orthorhombic SrRuS3 (Pnma) by MACE-MPA-0 (machine-learned potential) => E_f -0.82 eV per atom
triclinic ordered TiPtS3Te0.5Se0.5 (P1) by r2SCAN+D3(BJ) => volume per atom 20.2 A^3/atom
Mg2ScNi9 (R-3m), -1% biaxial strain in the (0001) plane by r2SCAN => lattice constant a 4.687 Å, lattice constant c 23.52 Å, crystal density 6.922 g/cm^3, mean nearest-neighbor separation 2.439 Å, shortest Sc–neighbor distance in the first coordination shell 2.706 Å, longest Sc bond length in the first coordination shell 3.359 Å
tetragonal Ga2S2Te (I4_1md), under biaxial strain of -2% in the (110) plane by EV93 => calculated bandgap 2.46 eV
tetragonal Au3Hg2In3Se8 (P-4) by SCAN (remark: doubtful: it includes the strain energy of another functional's geometry) => E_f -0.29 eV per atom
tetragonal Rb5RhTeO2 (P4/mmm) by BEEF-vdW => elastic constant C44 7.48 GPa, highest spin moment of any atom 1.332 Bohr magnetons, polycrystalline Poisson's ratio ν (Hill average) 0.281, vL (polycrystal) 2.916 km/s, polycrystalline transverse sound velocity 1.609 km/s, Debye characteristic temperature from elastic data 161.3 K
cubic ZrFeRhIn (F-43m) by PBEsol => K0 184 GPa
orthorhombic Fe3Co (Immm) by r2SCAN => volume per atom 11.5 A^3/atom
orthorhombic ErSeBr (Pmmn), lattice parameters set to ErSeI values by r2SCAN+D3(BJ) (remark: doubtful: the cells may be in different spin or electronic states, so their differences needn't come from the stated change) => calculated bandgap 0.67 eV
trigonal Cs2TcF6 (P-3m1) by PBEsol => volume per atom 18.3 A^3/atom; vs experiment: volume = 18.66 Å³/atom (200 K, diffraction)
GaSe (I4/mmm) by r2SCAN => volume per atom 20.4 A^3/atom; vs experiment: GaSe (P63/mmc): volume = 24.13 Å³/atom (diffraction)
Mg2InN (R-3m) by HSE06 => Debye characteristic temperature from elastic data 365.3 K
rhombohedral CS2 (R-3c), P = 1 GPa by r2SCAN+D3(BJ) => volume per atom 23.5 A^3/atom
tetragonal LaNi2GeSb (P4/nmm) by r2SCAN => crystal density 8.068 g/cm^3, mean nearest-neighbor separation 2.623 Å, lattice constant a 4.318 Å, lattice constant c 9.951 Å, mean radius of the first coordination shell around the nickel site 2.485 Å
Sn2TiGe3Se12 (P1) by HSE06 => calculated bandgap 1.78 eV
orthorhombic Sr2PdGa3 (Fmmm) by PBEsol => average DOS within approximately ±0.4 eV of the Fermi level 0.674 states/eV per atom, ΔE relative to P-6m2 22.85 meV/atom
orthorhombic NiAuZn10 (Imm2) by r2SCAN => volume per atom 13.8 A^3/atom
tetragonal Hf2VW3 (P4/mmm) by r2SCAN+SOC => average DOS within approximately ±0.2 eV of the Fermi level 1.276 states/eV per atom
orthorhombic PtCu3 (Pmm2), ε = -3% along [010], all other strain components zero by PBEsol => reflectivity at 589 nm 63.12 %, real part of the complex refractive index at 589 nm 2.440, k (589 nm) 3.825, k (193 nm) 1.701
UNi5Si3 (P4/mmm) by r2SCAN (remark: doubtful) => E_f -0.53 eV per atom
Cd2HgZnS4 (Pm) by PBEsol => directionally averaged hole effective mass (harmonic mean) 0.266 m_0
tetragonal AuSn5Sb4 (I4/mmm) by PBEsol => E_f -0.04 eV per atom
tetragonal LaCrO4 (I4_1/a), in the ferromagnetic phase by PBEsol+SOC => average DOS within approximately ±0.4 eV of the Fermi level 0.393 states/eV per atom, highest spin moment of any atom 0.903 Bohr magnetons, magnitude of the largest atomic orbital magnetic moment 0.009 Bohr magnetons
orthorhombic DyRuNi (Imma), under biaxial strain of -1.2% in the (100) plane by PET-OMat-S (machine-learned potential) => volume per atom 16.3 A^3/atom